DFT results

Compound, Space group, Functional, V/N [Å3/atom], measured
CaMoB₄, "Cmmm, #65", r2SCAN meta-GGA, 11, -
LuFeB₄, "Cmmm, #65", r2SCAN meta-GGA, 9, -
Sc₂N, "R-3m, #166", r2SCAN meta-GGA, 16, -
TiTeS, "P3m1, #156", vdW-DF3-opt2, 23, -
NaBr, P63/mmc, r2SCAN meta-GGA, 32, NaBr (Fm-3m): volume 26.64 Å³/atom (diffraction)
Sc₄Pt₃, "P4/mmm, #123", r2SCAN meta-GGA, 20, -
Ca₂AlTaO₆, "R-3, #148", r2SCAN meta-GGA, 11, -
Na₂PbSnF₆, "R3, #146", r2SCAN meta-GGA, 16, -
NbSb2, C2/m, r2SCAN+rVV10, 23, volume 22.35 Å³/atom (diffraction)
CaAc₂O₃Te, "C2/m, #12", r2SCAN meta-GGA, 22, -
CaIrB, "P-6m2, #187", r2SCAN meta-GGA, 17, -
HfTa₁₅O₃₅, "Pm, #6", r2SCAN meta-GGA, 14, -
Li4H, R-3m, r2SCAN meta-GGA, 15, -
LaB₂N₃, "P-62m, #189", r2SCAN meta-GGA, 11, -
LuPd₂B₂C, "I4/mmm, #139", r2SCAN meta-GGA, 12, -
Ti4PbC2Bi, P-6m2, r2SCAN meta-GGA, 16, -
MgAg2Zn, Fm-3m, r2SCAN meta-GGA, 17, volume 16.78 Å³/atom (diffraction)
KSrH₃, "R3c, #161", r2SCAN meta-GGA, 21, -
tetragonal AgTaO₃, -, r2SCAN meta-GGA, 12, AgTaO3 (R3c): volume 12.10 Å³/atom (diffraction)
NbO(PO₄), "P4/nmm, #129", r2SCAN meta-GGA, 12, "NbO(PO4) (P4/n): volume 11.97 Å³/atom (298 K, diffraction)"
NaZnSiO₃(OH), "P2₁2₁2₁, #19", r2SCAN meta-GGA, 12, -
ThRuGa, P-62m, r2SCAN meta-GGA, 20, -
Zr6MoSb2, P-62m, r2SCAN meta-GGA, 22, -
CaY₂Te₃, "P6₃/mmc, #194", r2SCAN+rVV10, 30, -
RbCaRhH₆, "F-43m, #216", r2SCAN meta-GGA, 13, -
TlLaO₂, "R3m, #160", r2SCAN meta-GGA, 20, -
Ir₂BeB₂, "I4/mmm, #139", r2SCAN meta-GGA, 10, -
YInS₂, "R-3m, #166", DFT (PBE), 26, -
Cs₂SO₄, "Fddd, #70", r2SCAN meta-GGA, 22, Cs2SO4 (Pnma): volume 20.13 Å³/atom (diffraction)
SbAsF6, Fdd2, r2SCAN meta-GGA, 17, -
PtAs2, Pa-3, r2SCAN meta-GGA, 18, volume 17.71 Å³/atom (diffraction)
Sr2Cu6P5, I4/mmm, r2SCAN+rVV10, 16, "volume 16.06 Å³/atom (293 K, diffraction)"